DFT results

MACE-MPA-0 (machine-learned potential) predicts that Ir3 O8 Ru1 [#148] has an enthalpy of formation of -0.90 eV per atom.

PBEsol gives Ag1 Mn3 N1 [#115] (biaxially strained by -1% in the (001) plane) a magnetization M of 0.00 μ_B/atom.

PBEsol gives a 2D sheet of Al1 Cl3 (under an in-plane biaxial strain of +1%) a theoretical minimum vertical band gap of 5.585 eV.

optB88-vdW predicts that In2NP [P3m1] (remark: without LO-TO splitting) has a highest optical phonon frequency at Γ of 462 1/cm.

PBE gives rock-salt ZrO [#225] a mean density of states in a window of roughly ±0.2 eV centred on E_F of 0.489 states/eV per atom.

r²SCAN predicts that C40 TaSi2 [#181] has a mean density of states in a window of roughly ±0.2 eV centred on E_F of 0.329 states/eV per atom, a shear modulus (VRH average) of 157.0 GPa, a Young's modulus E in the Hill approximation of 371.8 GPa, a C11 of 384.3 GPa, a C12 of 75.21 GPa and a C13 of 92.18 GPa. In experiments on it, the shear modulus is 151 GPa (295 K, resonant ultrasound spectroscopy), the Young's modulus is 359 GPa (295 K, resonant ultrasound spectroscopy), the C11 is 375.3 GPa (resonant ultrasound spectroscopy), the C12 is 78.4 GPa (resonant ultrasound spectroscopy) and the C13 is 90.1 GPa (resonant ultrasound spectroscopy).

PBE gives Ag1 La1 S1 Te1 [#14] a theoretical VBM–CBM gap of 0.71 eV.

r²SCAN gives Ge1 Si1 Ta1 Ti1 [#25] (uniaxial strain ε = +1% along [010]) a mean density of states in a window of roughly ±0.2 eV centred on E_F of 0.483 states/eV per atom, an E_strain of 0.312 meV per atom and a uniaxial stress σ (positive in tension) of 0.780 GPa.

SCAN predicts that a sheet of NbSn3S4Se4 (remark: doubtful) has an electron work function of 5.55 eV.

PBEsol predicts that Co1 Fe1 [#166] has a theoretical density of 8.810 g/cm^3, a mean nearest-neighbour distance of 2.475 Å, an a of 2.490 Å, a lattice parameter c of 12.09 Å and an average of the 12 shortest interatomic distances from the Co site of 2.482 Å. In experiments on Co1 Fe1 (wairauite, Pm-3m), the density is 8.2 g/cm³.

PET-OMat-S (machine-learned potential) predicts that Ag11 Cu1 Sn4 [#38] (remark: without LO-TO splitting) has a highest optical phonon frequency at Γ of 142 1/cm.

rev-vdW-DF2 gives Au1 Pd1 [#166] (uniaxial strain ε = +2.4% along [1-100]) a volume per atom of 16.4 A^3/atom.

rev-vdW-DF2 predicts that SrTiO3 [R3m] has a volume per atom of 12.2 A^3/atom. Experimentally, SrTiO3 (Pm-3m) has a volume of 11.91 Å³/atom (diffraction).

GW (G₀W₀@PBE) gives 3C-SiC (biaxially strained by +2% in the (111) plane) a theoretical minimum vertical band gap of 5.348 eV. In the lab, unstrained SiC (3C, F-43m) shows a smallest direct gap of 6.0 eV (298 K).

PBEsol gives In1 N4 Sc2 Y1 [#10] (uniaxial strain ε = +0.5% along [001]) an electron effective mass m* of 0.28 m₀.

r²SCAN+D3(BJ) gives S1 Se5 [#1] (uniaxial strain ε = +1% along [001]) a b-axis lattice constant of 6.495 Å, a lattice parameter c of 6.631 Å, a theoretical density of 4.402 g/cm^3, a mean nearest-neighbour distance of 2.303 Å, a minimum distance from S to its nearest neighbors of 2.230 Å and a maximum first-shell bond length around sulfur of 2.234 Å.

PBEsol gives Cd1 Ga2 S4 [#227] a total (electronic + ionic) dielectric constant of 15.0. In the lab, Cd1 Ga2 S4 (I-4) shows a static permittivity of 9.6 (along c, 300 K).

LDA predicts that Pt4GeV [P-6m2] (-1.2% biaxial strain in the (0001) plane) has a mean density of states in a window of roughly ±0.2 eV centred on E_F of 0.996 states/eV per atom, a spin polarization around the Fermi energy of 29.93 % and a largest on-site spin moment of 0.821 μB.

r²SCAN predicts that CuZr [Pm-3m] has a mean density of states in a window of roughly ±0.2 eV centred on E_F of 1.406 states/eV per atom and a ⟨v_F⟩ of 2.824 10⁵ m/s.

PET-OMat-S (machine-learned potential) predicts that SnSiO4 [C2] (at 4 GPa) has a volume per atom of 15.8 A^3/atom.

PBEsol gives Al3 Mn1 [#221] a magnetization M of 0.51 μ_B/atom.

PBEsol gives BaSr2Sn3O9 [P4/mmm] an a of 4.084 Å, a lattice parameter c of 12.25 Å, a theoretical density of 6.604 g/cm^3 and a mean nearest-neighbour distance of 2.205 Å.

r²SCAN predicts that Ge2 Pt1 [#191] has an enthalpy of formation of 0.40 eV per atom.

PBE gives Ba2 Se3 Sn2 Te3 [#187] (pressurized to 2 GPa) a volume per atom of 31.5 A^3/atom.